DFT results

rhombohedral perovskite lanthanum chromium oxide by GGA-PBEsol (remark: not the ground state) -> lowest optical phonon at the zone centre (negative if imaginary) 48.44 cm⁻¹
BaZn<sub>2</sub>Al<sub>2</sub> (P4/mmm, tetragonal) by r²SCAN -> lowest optical phonon at the zone centre (negative if imaginary) 119.3 cm⁻¹, resistivity from phonons at 300 K (in the basal plane) 21.24 μΩ cm, resistivity from phonons at 300 K (along c) 30.91 μΩ cm, electron-phonon coupling constant λ 0.517, electrons' mean free path at 300 K 7.161 nm
NbMo5 (Cmmm), on the lattice of VMo5 by GGA-PBEsol -> electron-phonon coupling constant λ 0.304, electrons' mean free path at 300 K 16.17 nm
Na<sub>2</sub>AgAsSe<sub>4</sub> (I-4, tetragonal) by HSE -> formation energy -0.57 eV/atom
SrCuH<sub>3</sub> (Cmc2<sub>1</sub>, orthorhombic) by mBEEF -> formation energy -0.36 eV/atom
SnVS<sub>3</sub>Se (P3m1, trigonal) by HSEsol -> computed band gap 0.00 eV
SrAg<sub>2</sub>Si<sub>2</sub> (I4/mmm, tetragonal) by PET-MAD-S 1.6 (machine-learned potential) -> volume 20.2 Å³/atom; vs expt.: volume = 20.11 Å³/atom (diffraction)
BaAl<sub>3</sub>Si (I4mm, tetragonal) by r²SCAN (remark: doubtful: two programs disagree under PBEsol) -> volume 22.5 Å³/atom
Ni6CoSb (P-6m2) by GGA-PBEsol -> bulk modulus 209 GPa
CdHgZn<sub>4</sub>S<sub>4</sub>Se<sub>2</sub> (Cm, monoclinic) by HSE -> formation energy -0.79 eV/atom
Ni<sub>2</sub>Ta<sub>4</sub>S<sub>7</sub>O<sub>5</sub> (Amm2, orthorhombic) by MGGAC (remark: doubtful) -> spin polarisation near the Fermi level 32.73 %
ordered In<sub>0.8</sub>Ga<sub>0.2</sub>P<sub>0.2</sub>As<sub>0.8</sub> (R3m, rhombohedral) by PET-OMat-S (machine-learned potential) (remark: without LO-TO splitting) -> highest zone-center phonon frequency 324 cm-1